Simulation summary

GaAlAsSb (Pmm2, orthorhombic), -3% biaxial strain in (001), no Poisson relaxation
functional: PBE
remark: without LO-TO splitting
highest zone-center phonon frequency: 359 cm-1

InAl₃P₂As₂ (Pm, monoclinic), +1.6% (001) biaxial strain
functional: PBE
remark: without LO-TO splitting
highest zone-center phonon frequency: 379 cm-1

TiHfCN (P4/mmm, tetragonal), -2% (001) biaxial strain
functional: PBE
remark: without LO-TO splitting
highest zone-center phonon frequency: 596 cm-1

Li₂CO₃ (C2/m, monoclinic)
functional: r2SCAN
remark: without LO-TO splitting
highest zone-center phonon frequency: 1483 cm-1
lab value: Li2CO3 (C2/c): highest zone-centre phonon 1468 cm⁻¹ (powder, ATR infrared spectroscopy)

HfSiO₄ (F4̄3m, cubic)
functional: PET-MAD-S 1.6 (machine-learned potential)
remark: without LO-TO splitting
highest zone-center phonon frequency: 1065 cm-1
lab value: HfSiO4 (I41/amd): highest zone-centre phonon 1022 cm⁻¹ (powder, Raman spectroscopy)

CuPt-ordered GaAs₀.₅Sb₀.₅
functional: PET-OMat-S (machine-learned potential)
remark: without LO-TO splitting
highest zone-center phonon frequency: 239 cm-1

AlAsO₄ (I4̄, tetragonal)
functional: PBE
remark: without LO-TO splitting
highest zone-center phonon frequency: 929 cm-1

SiO₂ (P6₃22, hexagonal)
functional: MACE-MPA-0 (machine-learned potential)
remark: without LO-TO splitting
highest zone-center phonon frequency: 1225 cm-1
lab value: SiO2 (rutile (stishovite), P42/mnm): highest zone-centre phonon 967 cm⁻¹ (Raman scattering)

ordered AlP₀.₂₅As₀.₇₅ (Pmm2, orthorhombic)
functional: PET-OMat-S (machine-learned potential)
remark: without LO-TO splitting
highest zone-center phonon frequency: 405 cm-1

Na₂SbNbO₆ (P4/mmm, tetragonal)
functional: MACE-MPA-0 (machine-learned potential)
remark: without LO-TO splitting
highest zone-center phonon frequency: 827 cm-1

graphite (C) (P63/mmc)
functional: GFN1-xTB (tight binding)
remark: without LO-TO splitting
highest zone-center phonon frequency: 1505 cm-1
lab value: highest zone-centre phonon 1588 cm⁻¹ (graphite, E2u intralayer mode, IR active, infrared reflectance)

NbP (niobium phosphide) (I4₁md, tetragonal), +0.8% (001) biaxial strain
functional: PBEsol
remark: without LO-TO splitting
highest zone-center phonon frequency: 388 cm-1
lab value: unstrained NbP (I41md): highest zone-centre phonon 391 cm⁻¹ (single crystal, Raman at room temperature)

trigonal Se (P3₂21, trigonal), -2.25% strain along the [112̄0] axis, no transverse cell relaxation
functional: PBE+D3(BJ)
remark: without LO-TO splitting
highest zone-center phonon frequency: 204 cm-1
lab value: unstrained Se (P3221): highest zone-centre phonon 237 cm⁻¹ (Raman-active A1 mode)

Ti₅NiGe₃Si₃ (Imm2, orthorhombic)
functional: SevenNet-l3i5 (machine-learned potential)
remark: doubtful: it relaxed to a cell whose proportions differ from the given one's by over 8%; without LO-TO splitting
highest zone-center phonon frequency: 382 cm-1

Sc3TiAl2O9 (P4/mmm)
functional: SevenNet-l3i5 (machine-learned potential)
remark: without LO-TO splitting
highest zone-center phonon frequency: 795 cm-1

ScAlO₃ (scandium aluminum oxide) (R3̄, rhombohedral)
functional: LDA
remark: without LO-TO splitting
highest zone-center phonon frequency: 706 cm-1

ScPb₂NbO₆ (scandium lead niobium oxide) (Pmm2, orthorhombic)
functional: SevenNet-l3i5 (machine-learned potential)
remark: without LO-TO splitting
highest zone-center phonon frequency: 695 cm-1

Hg2SeTe (R3m), at 6 GPa
functional: PBE+D3
remark: without LO-TO splitting
highest zone-center phonon frequency: 192 cm-1

ordered In₀.₅Ga₀.₅P (R3m, rhombohedral), using the InGaAs₂ cell parameters
functional: PET-OMAD-S (machine-learned potential)
remark: without LO-TO splitting
highest zone-center phonon frequency: 294 cm-1
lab value: unstrained In0.5Ga0.5P (alloy, F-43m): highest zone-centre phonon 372 cm⁻¹ (infrared transmission)

YAl3O6 (R-3)
functional: PBEsol
remark: without LO-TO splitting
highest zone-center phonon frequency: 690 cm-1

rock-salt SrO
functional: LDA
remark: without LO-TO splitting
highest zone-center phonon frequency: 218 cm-1
lab value: highest zone-centre phonon 224 cm⁻¹

ordered BaSe₀.₅S₀.₅ (P4/mmm, tetragonal), +2.4% (001) biaxial strain
functional: PBEsol
remark: without LO-TO splitting
highest zone-center phonon frequency: 156 cm-1

Na4Sb3Br3 (Cm)
functional: PET-OMAD-S (machine-learned potential)
remark: without LO-TO splitting
highest zone-center phonon frequency: 195 cm-1

intermetallic In₅TlBi₆ (P4̄m2, tetragonal)
functional: PET-MAD-S 1.6 (machine-learned potential)
remark: without LO-TO splitting
highest zone-center phonon frequency: 122 cm-1

Li₆PBi (P6̄m2, hexagonal)
functional: PBE
remark: without LO-TO splitting
highest zone-center phonon frequency: 470 cm-1

3R-MoS2 (R3m), -0.75% biaxial strain in the (0001) plane
functional: SevenNet-l3i5+D3(BJ) (machine-learned potential)
remark: without LO-TO splitting
highest zone-center phonon frequency: 462 cm-1
lab value: unstrained MoS2 (P63/mmc): highest zone-centre phonon 470 cm⁻¹ (300 K, infrared reflectivity)

NbPt2 (Immm)
functional: MACE-MPA-0 (machine-learned potential)
remark: without LO-TO splitting
highest zone-center phonon frequency: 177 cm-1

CaPd₂P₂ (calcium palladium phosphide) (I4/mmm, tetragonal)
functional: optB88-vdW
remark: without LO-TO splitting
highest zone-center phonon frequency: 428 cm-1

D022 NbGa₃
functional: MACE-MPA-0 (machine-learned potential)
remark: without LO-TO splitting
highest zone-center phonon frequency: 230 cm-1

PbLi2Sn (Fm-3m)
functional: MACE-MPA-0 (machine-learned potential)
remark: without LO-TO splitting
highest zone-center phonon frequency: 248 cm-1

CaSrSn2O6 (I-42m)
functional: rigid-ion Morse (force field)
remark: without LO-TO splitting
highest zone-center phonon frequency: 862 cm-1

Cr3AlN (Pm-3m)
functional: PBEsol
remark: without LO-TO splitting
highest zone-center phonon frequency: 681 cm-1